Computed values

- Ba3HgCrO6 (C2/c): DFT-r2SCAN largest spin moment on one atom 2.080 μB
- VTa2CrO8 (#65): DFT-r2SCAN largest spin moment on one atom 2.890 μB
- EuSiN2 (#156): PBEsol+U largest spin moment on one atom 6.790 μB
- Ti4Cr2O11 (#12): DFT-r2SCAN largest spin moment on one atom 3.030 μB
- Cu4NiCa5 (#11): DFT-PBE largest spin moment on one atom 0.010 μB
- LiNbO3-type TiNiO3: DFT-PBEsol largest spin moment on one atom 1.355 μB; vs experimental value: TiNiO3 (trigonal, R-3): ordered moment 2.2 μB (for Ni, 4.2 K)
- EuCO3 (#160): DFT-HSE06 largest spin moment on one atom 6.731 μB
- Co2YF8 (#121): PBE+U largest spin moment on one atom 3.060 μB
- Al2GaGdO6 (#146): DFT-PBE largest spin moment on one atom 6.772 μB
- FePS3 (#12): DFT-PBE (remark: not the ground state) largest spin moment on one atom 3.087 μB; vs experimental value: ordered moment 4.52 μB (monoclinic layered, single crystal, for Fe, 2 K, single-crystal neutron diffraction)
- Mn6Cs2O13 (#12): PBE+U largest spin moment on one atom 3.520 μB
- Mn3GdSr2O8 (#123): PBE+U largest spin moment on one atom 6.850 μB
- In2MoRbF6 (#225): DFT-PBE largest spin moment on one atom 1.661 μB
- Gd6Zn23Ge (Fm-3m): PBE+U largest spin moment on one atom 6.930 μB
- HfNbTi2O8 (Pmmm), +2% biaxial strain in the (100) plane: DFT-r2SCAN largest spin moment on one atom 0.410 μB
- CrPO5 (P4/n): DFT-r2SCAN largest spin moment on one atom 1.123 μB
- Mn12ScLuP7 (#6): DFT-PBE largest spin moment on one atom 2.530 μB
- TiMnO2Br2 (#25): DFT-r2SCAN largest spin moment on one atom 4.444 μB
- VTi3O8 (#21), -3% [100] uniaxial strain: DFT-r2SCAN largest spin moment on one atom 0.943 μB, energy relative to the unstrained cell 4.373 meV/atom, uniaxial stress, positive in tension -3.659 GPa
- Cr2Zn2SiO7 (#113): DFT-r2SCAN largest spin moment on one atom 2.850 μB
- RhMn3Li2O8 (#166): DFT-r2SCAN largest spin moment on one atom 3.310 μB
- ReW2NbS8 (#156): DFT (LDA) (remark: doubtful) largest spin moment on one atom 0.000 μB
- FeCoLuO4 (#160): DFT-PBE largest spin moment on one atom 3.912 μB
- Fe2Bi2Cs2O7 (#164): PBE+U largest spin moment on one atom 4.170 μB